Calculated properties

With GGA-PBE, we obtain for fluorite-type barium dichloride (ε_[001] = +0.75%, uniaxial) a theoretical E_gap of 5.50 eV. With PBE+D3(BJ), we obtain for a nanosheet of Bi3SbTe6 (in-plane εxx = εyy = +1.5%) a theoretical E_gap of 0.70 eV. With AM05, we obtain for CsReS4 in I4_1/amd a theoretical E_gap of 1.18 eV. Calculations on Si5GeN8 in Pm (ε_[100] = -3%, uniaxial) with HSE06@PBE yield a theoretical E_gap of 5.34 eV. Calculations on GeTi3O8 in P312 (-4.5% uniaxial strain along [0001], other dimensions held) with HSE yield a theoretical E_gap of 5.31 eV. Calculations on InGaSbBi in R3m with HSE yield a theoretical E_gap of 0.00 eV. With MS2, we obtain for WMoSi4 in P2 (+1.6% biaxial (010) strain at constant perpendicular cell length) (remark: doubtful: so small a gap may close between the k-points) a theoretical E_gap of 0.09 eV. Calculations on Sr2AlTaO6 (strontium aluminum tantalate) in P4/mmm (under biaxial strain of +1% in the (001) plane) with RPBE yield a theoretical E_gap of 1.10 eV. Calculations on La2ScAlO6 in P4/mmm with HSE03 yield a theoretical E_gap of 4.12 eV. Calculations on GaAl5P5N in Cm with HSE06@PBE yield a theoretical E_gap of 1.61 eV. In the lab, unstrained GaN (zinc blende, F-43m) shows a band gap of 3.28 eV (direct). Calculations on β-gallium(III) nitride (under biaxial strain of +1.2% in the (001) plane) with PBE+D3(BJ)-ATM yield a theoretical E_gap of 1.51 eV. Calculations on Zr2Br5Cl3 in P1 (+2.4% biaxial strain in the (010) plane) with LDA yield a theoretical E_gap of 2.67 eV. Calculations on In2GeSiO7 in Cm (under biaxial strain of +3% in the (001) plane) with HSE06@PBE yield a theoretical E_gap of 3.97 eV. With HSE06@PBE, we obtain for Ga5Al3Se8 in P3m1 (under biaxial strain of +1% in the (0001) plane) a theoretical E_gap of 1.64 eV. Calculations on beta-pearl ash in C2/c with HSE06@PBE yield a theoretical E_gap of 5.87 eV. With PBE0@PBE, we obtain for GeSiO4 in Cmmm (ε_[001] = +1.2%, uniaxial) a theoretical E_gap of 5.75 eV. Calculations on a nanosheet of Bi2S3 (bismuth trisulfide) (+6% uniaxial strain along the shortest lattice vector, other dimensions fixed) with HSE06@PBE yield a theoretical E_gap of 1.27 eV. Experiment gives CdZn3O4 (alloy, P63mc) a band gap of 2.46 eV (film, near-band-edge luminescence). Calculations on CdZn3O4 in Amm2 with GW (G₀W₀@PBE) yield a theoretical E_gap of 1.08 eV. As measured, MgZnO2 (alloy, P63mc) has a band gap of 4.5 eV (film). Calculations on MgZnO2 in Cm (under biaxial strain of +2% in the (010) plane) with HSE06@PBE yield a theoretical E_gap of 3.42 eV. Calculations on Cd4HgS2Te3 in Cm (under biaxial strain of +1% in the (100) plane) with HSE06@PBE yield a theoretical E_gap of 0.77 eV. With LDA, we obtain for Zr3Ge3N8 in C2 (under biaxial strain of -1% in the (100) plane) a theoretical E_gap of 1.51 eV. With PBE0@PBE, we obtain for Zn2SSe in R3m a theoretical E_gap of 3.31 eV. Calculations on a nanosheet of InSbSe3 with rev-vdW-DF2 yield a theoretical E_gap of 0.76 eV. Calculations on Hg3STe2 in P3m1 (-0.75% uniaxial strain along [0001]) with GGA-PBE yield a theoretical E_gap of 0.00 eV.